{"formula": "Ti4InBiN2", "sg": "No. 187", "xc": "PET-OMAD-S (machine-learned potential)", "formation energy from the elements [eV per atom]": -1.1}
{"formula": "IrPt2Ni3Al6", "sg": "P4mm", "case": "neutral Ir-on-Ni antisite (next to 8 Al), 48-atom cell, from the pure elements", "xc": "DFT-PBEsol", "defect formation energy [eV]": -0.5}
{"formula": "HfVSnS6", "sg": "No. 8", "case": "two-dimensional structure, layer count 2", "xc": "HSE06+D3(BJ)", "theoretical bandgap energy [eV]": 1.0}
{"formula": "NbO2", "sg": "No. 14", "xc": "DFT-PBEsol", "atomic volume [Å³/atom]": 11, "experimental value": "NbO2 (I41/a): volume = 11.72 Å³/atom (diffraction)"}
{"formula": "Ga3Al3P2As4", "sg": "No. 25", "case": "Sn_{Ga} defect (next to 3 As and 1 P), on 1 of 6 sublattice sites", "xc": "PBEsol+D3(BJ)", "remark": "doubtful: it includes the strain energy of another functional's geometry", "ΔE_sub [eV]": 1.4}
{"formula": "Pb3CdS4", "sg": "Imm2", "case": "(100) surface, 4.1 Å film", "xc": "DFT (r2SCAN)", "theoretical bandgap energy [eV]": 2.5}
{"formula": "Ba2LaTaO6", "sg": "No. 12", "xc": "hybrid DFT (HSE06)", "theoretical largest energy gap near the Fermi level [eV]": 5.145, "theoretical gap between the highest occupied and lowest unoccupied levels [eV]": 5.145}
{"formula": "CuAg5Sn2Sb2", "sg": "Pm", "xc": "PET-OMat-S (machine-learned potential)", "formation energy from the elements [eV per atom]": 0.0}
{"formula": "IrPt2S6", "sg": "No. 12", "case": "two-dimensional structure, 1 ML", "xc": "MS1", "WF [eV]": 6.1}
{"formula": "Ti2AlC", "sg": "R3m", "case": "V substituting for Ti (site 1 of 2), 1 in 14", "xc": "DFT (r2SCAN)", "density of states within about 0.4 eV of the Fermi energy [states/eV per atom]": 0.409}
{"formula": "ordered Zr0.5Ti0.5Mn2", "case": "slab model of the (10-10) surface, ~12 Å thick, outermost Mn replaced by Fe", "xc": "DFT (r2SCAN)", "remark": "doubtful", "WF [eV]": 3.9}
{"formula": "MoAl", "case": "slab model of the (100) surface, ~8 Å thick, outermost Al replaced by Si", "xc": "DFT (r2SCAN)", "WF [eV]": 4.1}
{"formula": "Fe6BGe2", "sg": "No. 189", "xc": "DFT (r2SCAN)", "density of states within about 0.4 eV of the Fermi energy [states/eV per atom]": 0.450, "spin polarization near the Fermi level [%]": -63.10, "highest spin magnetic moment among all atomic sites [μB]": 2.558, "orbital moment of the most magnetic element [μB]": 0.047}
{"formula": "RuNiCu9Al", "sg": "No. 156", "case": "neutral V_{Cu} defect (next to 8 Cu), 36-atom supercell, elemental reference states", "xc": "hybrid DFT (HSE06)", "remark": "doubtful: it includes the strain energy of another functional's geometry", "defect formation energy [eV]": 0.8}
{"formula": "MoO3-II", "sg": "P21/m", "case": "P substituting for Mo, 1 in 8", "xc": "hybrid DFT (HSE06)", "remark": "doubtful: it includes the strain energy of another functional's geometry", "ΔE_sub [eV]": 2.4}
{"formula": "orthorhombic AgAlO2", "case": "H_{O} defect (2-fold site), on 1 of 16 sublattice sites", "xc": "hybrid DFT (HSE06)", "theoretical largest energy gap near the Fermi level [eV]": 2.429, "theoretical gap between the highest occupied and lowest unoccupied levels [eV]": 0.000, "experimental value": "undoped AgAlO2 (Pna21): band gap = 2.95 eV (powder)"}
{"formula": "Hf2VTe6", "sg": "No. 12", "case": "two-dimensional structure, 1 ML", "xc": "DFT (r2SCAN)", "theoretical bandgap energy [eV]": 0.0}
{"formula": "BiSb3SeTe5", "sg": "Cm", "xc": "r2SCAN+D3(BJ)", "atomic volume [Å³/atom]": 32}
{"formula": "Sc8GeAs5", "sg": "No. 82", "case": "neutral V_{Sc} defect (site 2 of 2), 28-atom supercell, elemental reference states", "xc": "hybrid DFT (HSE06)", "remark": "doubtful: it includes the strain energy of another functional's geometry", "defect formation energy [eV]": 1.2}
{"formula": "HfSe", "sg": "No. 109", "xc": "TASK", "theoretical bandgap energy [eV]": 0.1}
{"formula": "Au2Cu3In", "sg": "P-62m", "case": "(10-10) surface, 17.0 Å film", "xc": "r2SCAN+SOC", "remark": "doubtful: the cells may differ in a second way, such as a distortion that only some of them made, so their differences needn't come from the stated change", "density of states within about 0.2 eV of the Fermi energy [states/eV per atom]": 0.281}
{"formula": "Mo2Si", "sg": "I4/mcm", "xc": "vdW-DF2", "density of states within about 0.4 eV of the Fermi energy [states/eV per atom]": 0.758}
{"formula": "CsBe2I5", "sg": "No. 5", "case": "neutral V_{I} defect (site 2 of 3), 32 atoms per supercell", "xc": "DD-r2SCANH", "remark": "doubtful", "theoretical largest energy gap near the Fermi level [eV]": 2.941}
{"formula": "CsAgO", "sg": "No. 139", "case": "neutral Cu_{i} defect, 36-atom supercell, elemental reference states", "xc": "SevenNet-0 (machine-learned potential)", "defect formation energy [eV]": 0.8}
{"formula": "Ag7Cu2", "sg": "R-3", "case": "Cd substituting for Cu, 1 in 8", "xc": "HSEsol", "remark": "doubtful", "density of states within about 0.4 eV of the Fermi energy [states/eV per atom]": 0.195}
{"formula": "4H-ZnS", "sg": "P63mc", "case": "B substituting for Zn (site 2 of 2), 1 in 16", "xc": "hybrid DFT (HSE06)", "theoretical gap between the highest occupied and lowest unoccupied levels [eV]": 0.000}
{"formula": "Pd5Ni2", "sg": "I4/mmm", "case": "(100) surface, 4.0 Å film", "xc": "DFT (r2SCAN)", "WF [eV]": 4.5}
{"formula": "Mn5Si3-type Zr5Si3", "sg": "No. 193", "xc": "DFT (r2SCAN)", "a-axis lattice constant [Å]": 7.995, "c-axis lattice parameter [Å]": 5.572, "experimental value": "a = 7.886 Å (hexagonal)"}
{"formula": "Mg2PbS3(11-20) surface", "sg": "No. 164", "case": "d_slab = 3.8 Å", "xc": "hybrid DFT (HSE06)", "theoretical min. direct gap [eV]": 3.546}
{"formula": "Nb4InB2P(11-20) surface", "sg": "No. 187", "case": "d_slab = 4.9 Å", "xc": "SG4", "WF [eV]": 4.0}
{"formula": "Ti2SnO6", "sg": "P-31m", "xc": "rigid-ion Morse (force field)", "bulk modulus [GPa]": 211}
{"formula": "In2Ga5P6As", "sg": "P1", "case": "Sn substituting for In (next to 2 As and 2 P), 1 in 4", "xc": "hybrid DFT (HSE06)", "remark": "doubtful", "ΔE_sub [eV]": 1.7}